Within rev-vdW-DF2, Ru2Al3 (I4/mmm) is found to have a density of electronic states g(E) within roughly 0.2 eV on either side of the Fermi level of 0.271 states/eV per atom.
Al2BAs3 (P3m1) (uniaxial ε_[0001] = +1%, ε_⊥ = 0) was studied in HSEsol, where its computed E_gap equals 1.16 eV.
Y3Sc2Ga2N7 (R-3m) (on the lattice of Y3Sc2Al2N7) was studied in EV93, where its computed direct band gap equals 1.104 eV.
Within HSE06, AgAuSn4Bi6 (P1) is found to have a computed E_gap of 0.00 eV.
Te (P41) was studied in rVV10 (remark: doubtful), where its mean nearest-neighbour (NN) spacing equals 2.892 Å and its mean Te-site bond distance (CN = 2) equals 2.892 Å.
Within r²SCAN, Sc2NiAs (Amm2) is found to have a formation enthalpy of -1.02 eV atom⁻¹.
Cd3Zn3S5Se (P3m1) (lattice parameters set to Mg3Zn3S5Se values) was studied in PBEsol (remark: doubtful), where its average high-frequency dielectric constant equals 6.432 and its static refractive index n(0) averaged over directions equals 2.536.
Within WC, Cs2AuF (R-3m) is found to have a lowest zone-center optical phonon frequency (negative if imaginary) of 45.41 1/cm.
ordered GaAs0.6Sb0.4 (Imm2) was studied in LDA (remark: doubtful: it includes the strain energy of another functional's geometry), where its formation enthalpy equals -0.21 eV atom⁻¹.
Within PBEsol, Mg2ScWS3O3 (P1) is found to have a formation enthalpy of -1.83 eV atom⁻¹.
SnCl2 (C2/m) (+1.2% (100) biaxial strain) was studied in optB86b-vdW, where its computed direct band gap equals 2.422 eV. Measurements on unstrained SnCl2 (Pnma) find a band gap of 3.9 eV (300 K, diffuse reflectance).
Within HSE06, ZrRhAg2 (I4/mmm) is found to have a density of electronic states g(E) within roughly 0.2 eV on either side of the Fermi level of 0.214 states/eV per atom and an avg. Fermi velocity v_F of 7.602 10⁵ m/s.